GGA-PBEsol run on L12 MnNi3 (Pm-3m), +1% biaxial strain in the (111) plane finished: cell parameter a = 3.522 Å, ρ_calc = 8.783 g/cm³, mean nearest-neighbour (NN) spacing = 2.478 Å, shortest Ni–X distance (X in the first shell) = 2.478 Å, first-shell Ni bond distance (max.) = 2.503 Å, (111) out-of-plane strain = -0.522 % [measured: unstrained MnNi3 (cP4, Pm-3m): a = 3.58 Å]
PET-OMat-S (machine-learned potential) run on β-quartz silica finished: V/N = 14.0 Å3/atom [measured: volume = 13.23 Å³/atom (diffraction)]
GGA-PBE run on Tl2SnGeCl6 (P4/mmm), at 8 GPa finished: calculated bandgap energy = 0.00 eV
DFT-LDA run on CaFCl (F-43m) finished: static ε_r = 13.8
PBE0@PBE run on SnHf2N4 (Imma) finished: calculated bandgap energy = 3.22 eV
GFN1-xTB (tight binding) run on ordered Ge0.75Si0.25 (P63mc) finished: wavenumber of the lowest-lying optical phonon at the Brillouin zone centre (negative if imaginary) = 43.50 cm-1
PBE+D3(BJ) run on ZnTeO4 (Pnma) finished: calculated bandgap energy = 1.10 eV
GGA-PBEsol run on CuBrCl, sheet (remark: doubtful) finished: wavenumber of the lowest-lying optical phonon at the Brillouin zone centre (negative if imaginary) = 49.66 cm-1
RPBE run on CdZrNi2In (Cmmm) finished: DOS within ~0.2 eV of E_F = 0.599 states/eV per atom
rVV10 run on GeSb2S2Te2, sheet, +1.6% equibiaxial in-plane strain finished: wavenumber of the lowest-lying optical phonon at the Brillouin zone centre (negative if imaginary) = 26.70 cm-1
GGA-PBE run on Au2InSnSb2 (R3m), -0.75% axial strain in the [0001] direction finished: ⟨ε_⊥⟩ = 0.348 %
PBE+D3(BJ) run on rhombohedral molybdenum disulfide, ε_biax = +1.5% in the (0001) plane finished: (0001) out-of-plane strain = -0.788 %
SevenNet-0 (machine-learned potential) run on Mg2ZnO3 (P-3m1), -3% axial strain in the [0001] direction finished: E_strained − E_unstrained = 6.468 meV atom⁻¹, axial stress under uniaxial loading (tensile positive) = -6.943 GPa
GGA-PBE run on CaLa2CrO6 (R-3) finished: DOS within ~0.2 eV of E_F = 0.575 states/eV per atom, spin polarization near the Fermi level = 100 %, highest spin moment of any atom = 1.753 Bohr magnetons
GGA-PBE run on NbW2 (I4/mmm), ε_biax = -0.8% in the (001) plane finished: (001) out-of-plane strain = 0.659 %
GGA-PBEsol run on Ta2Nb2As4SbP3 (Cm), ε_biax = -0.5% in the (010) plane finished: V/N = 17.4 Å3/atom